Calculated properties

Compound	Space group	Theory	Calculated band gap [eV]	experimental value
ordered Cd0.5Zn0.5O	I-42d, tetragonal	hybrid DFT (HSE06)	1.45	-
CuSbS	Pnma, orthorhombic	hybrid DFT (HSE06)	0.71	-
diaspore (AlO(OH))	Pnma, orthorhombic	DD-r²SCANH	9.87	-
Nb2MoB2	P4/mbm	DFT (r2SCAN)	0.00	-
PbZrO4 (lead zirconium oxide)	P2/c, monoclinic	DFT (r2SCAN)	2.30	-
Sr4Bi2O (strontium bismuth oxide)	I4mm, tetragonal	DD-RSH-CAM with spin-orbit coupling	1.02	-
ZnCN2	I-42d, tetragonal	evGW0	5.97	band gap 4.32 eV (indirect gap)
Sr-Mg-Ga compound Sr2MgGa3	Cm, monoclinic	DFT (r2SCAN)	0.00	-